Calculated properties

1. TiAl2Si [Cmcm, #63]: PET-MAD-S 1.6 (machine-learned potential) (remark: without LO-TO splitting) highest Γ-point phonon frequency 418 cm⁻¹
2. Ca2AgIn [P4/mmm]: DFT (PBEsol) (remark: without LO-TO splitting) highest Γ-point phonon frequency 173 cm⁻¹
3. BaZnTe2O7 [Ama2, #40], ε_biax = -1% in the (001) plane: MACE-MPA-0 (machine-learned potential) (remark: without LO-TO splitting) highest Γ-point phonon frequency 745 cm⁻¹
4. ScBiS3 [R3c, #161], ε_[1-100] = -1.6%, uniaxial: DFT (PBEsol) (remark: without LO-TO splitting) highest Γ-point phonon frequency 338 cm⁻¹
5. Hg4BeSe2Te3 [Imm2, #44]: PET-OMat-S (machine-learned potential) (remark: without LO-TO splitting) highest Γ-point phonon frequency 406 cm⁻¹
6. NaAgCdSnS4 [I-4, #82]: MACE-MPA-0 (machine-learned potential) (remark: without LO-TO splitting) highest Γ-point phonon frequency 310 cm⁻¹
7. CaTiZnGa [F-43m]: MACE-MPA-0 (machine-learned potential) (remark: without LO-TO splitting) highest Γ-point phonon frequency 235 cm⁻¹
8. Na2HgSiS3Te [Cm, #8], fixed Ag2HgSiS3Te cell: HSE06 hybrid DFT (remark: without LO-TO splitting) highest Γ-point phonon frequency 547 cm⁻¹
9. NiCu3Ag2 [P-3m1]: EAM (force field) (remark: without LO-TO splitting) highest Γ-point phonon frequency 260 cm⁻¹
10. Hf3Cu2 [I4/mmm, #139], at p = 4 GPa: HSE06 hybrid DFT (remark: without LO-TO splitting) highest Γ-point phonon frequency 188 cm⁻¹
11. Hf3Rh2Cu [P4/mmm, #123]: r2SCAN meta-GGA (remark: without LO-TO splitting) highest Γ-point phonon frequency 160 cm⁻¹
12. ordered Ta0.25Nb0.75As0.25Sb0.75 [Pmm2, #25]: r2SCAN meta-GGA (remark: without LO-TO splitting) highest Γ-point phonon frequency 243 cm⁻¹
13. YNbO4 [Cmc21, #36], fixed LaNbO4 cell: r2SCAN meta-GGA (remark: without LO-TO splitting) highest Γ-point phonon frequency 840 cm⁻¹; vs experiment: unstrained YNbO4 (M fergusonite (monoclinic), C2/c): highest zone-centre phonon = 815 cm⁻¹ (powder, Raman-active modes only, Raman spectroscopy)
14. Ga2S3 [Imm2]: r2SCAN meta-GGA (remark: without LO-TO splitting) highest Γ-point phonon frequency 405 cm⁻¹; vs experiment: Ga2S3 (Cc): highest zone-centre phonon = 407 cm⁻¹ (powder, Raman scattering)
15. CaAl2Sb2 [R-3m, #166]: PET-OMAD-S (machine-learned potential) (remark: without LO-TO splitting) highest Γ-point phonon frequency 394 cm⁻¹
16. MoN [P63/mmc, #194], ε_biax = +1.2% in the (11-20) plane: DFT (PBEsol) (remark: without LO-TO splitting) highest Γ-point phonon frequency 587 cm⁻¹